Simulation summary

- Sc2S3 [Pbcn, no. 60]: HSE calculated band gap 2.29 eV; vs experiment: Sc2S3 (Fddd): band gap = 2.8 eV
- Na3TeF [Pm-3m, no. 221], uniaxial strain ∥ [111]: +3.6%, transverse dimensions constant: SCAN0 calculated band gap 4.12 eV
- MgLa2Y [P4mm, no. 99], biaxial ε_∥ = +1.6%, (001) plane: WC calculated band gap 0.00 eV
- GeSiC [P3m1], at 9 GPa: HSE12s calculated band gap 0.00 eV
- Hf2CrN3 [Immm, no. 71], biaxial ε_∥ = +0.75%, (001) plane: PBEsol+DMFT calculated band gap 0.00 eV
- Ag2GeS2Se [Cmc21, no. 36]: v2-sregTM calculated band gap 0.72 eV
- Cd3Se2Te [C2, no. 5], at the lattice parameters of Hg3Se2Te: HSE calculated band gap 0.71 eV
- Ba2Li [I4/mcm]: r²SCAN calculated band gap 0.00 eV
- CdTe: HSE calculated band gap 1.53 eV; vs experiment: band gap = 1.5 eV (sphalerite, at Γ)
- Pb2ZrNbO6 [R3m]: HSE (remark: doubtful: a missing or small moment may come from starting with too little spin, or none) calculated band gap 0.00 eV
- orthorhombic MgGeN2 [Pna21, no. 33]: DD-r2SCANH calculated band gap 4.90 eV; vs experiment: MgGeN2 (Pna21): band gap = 4.28 eV (film, optical transmittance)
- Mg3Ga2O6 [R3m, no. 160], -2.4% biaxial strain in (0001), no Poisson relaxation: r2SCANh calculated band gap 4.54 eV
- ordered RuGe0.25Si0.75 [R3, no. 146]: r²SCAN calculated band gap 0.24 eV
- NaGeSb [P63mc, no. 186], biaxial ε_∥ = -1%, (0001) plane: r2SCAN+SOC calculated band gap 0.29 eV
- LaNi4Al [Cmmm]: HSE12s+SOC calculated band gap 0.00 eV
- HfOSe [P4/nmm, no. 129], at the lattice parameters of HfOS: ωB97X calculated band gap 5.76 eV
- SrCu2O2 [I41/amd, no. 141]: HSE calculated band gap 3.19 eV; vs experiment: band gap = 3.34 eV (polycrystal, spectroscopic ellipsometry)
- ordered Ge0.625Si0.375 [Pm, no. 6], biaxial ε_∥ = +1.2%, (001) plane: HSE calculated band gap 0.68 eV
- AgAuSn8 [C222, no. 21]: HSE12s calculated band gap 0.00 eV
- MoCr7 [I4/mmm, no. 139]: HSE calculated band gap 0.00 eV
- Rb2Ag2TiSe4 [C222, no. 21]: DD-r2SCANH+SOC calculated band gap 2.70 eV
- Mg3Mn3Se4Te2 [P3m1, no. 156], at the lattice parameters of Mg3Zn3Se4Te2: r²SCAN calculated band gap 0.52 eV
- LaScAsTe [R3m]: LAK calculated band gap 0.00 eV
- Rb2ScO6Cl [Fm-3m]: HSE calculated band gap 2.16 eV
- AlSb [F-43m], +2% biaxial strain in the (111) plane: TASK calculated band gap 1.92 eV; vs experiment: unstrained AlSb (F-43m): band gap = 1.62 eV (300 K)
- SrCaAuP [F-43m, no. 216]: GW (G0W0 from HSE06) calculated band gap 0.97 eV
- RbY2AgS4 [P-6m2, no. 187]: GGA-PBEsol calculated band gap 1.99 eV
- Hf3Sn [Pm-3m, no. 221]: HISS calculated band gap 0.00 eV
- Co2FeSn [P4/mmm, no. 123]: HSE calculated band gap 0.00 eV
- Sr4Te3 [R-3m, no. 166], uniaxial strain ε = +1% along [11-20]: HSE calculated band gap 0.00 eV
- Pb4SnSe3Te2 [R3m, no. 160]: HSE calculated band gap 0.67 eV
- YNbO4 [F-43m]: HSE calculated band gap 6.14 eV; vs experiment: YNbO4 (C2/c): optical gap = 4.4 eV (at an unstated temperature, from Tauc plots of transmittance, on a single crystal)